## Pb7SnS6Se2 (space group C2/m), -1.5% biaxial strain in the (100) plane, other dimensions held
HSE results
computed minimum direct energy gap: 0.530 eV
total energy per atom referenced to zero strain: 5.051 meV atom⁻¹
mean in-plane stress (negative in compression): -1.981 GPa

## δ′-NbN, +1.5% uniaxial strain along [11-20]
HISS+SOC results
computed energy gap: 0.00 eV
expt.: unstrained NbN (Fm-3m): band gap = 0 eV (a metal, no gap)

## Ag1 Si2 Ti1 (space group P4/nmm, No. 129)
PBEsol+DMFT results
highest long-lived on-site d-electron moment in the paramagnetic (PM) phase: 0.102 μ_B
instantaneous d-shell moment (maximum over sites): 1.640 μ_B
quasi-particle mass in units of the bare band mass: 1.102

## As4 Cu1 Hf2 (space group P-4m2, No. 115)
PET-MAD-S 1.6 (machine-learned potential) results
formation energy per atom: -0.68 eV atom⁻¹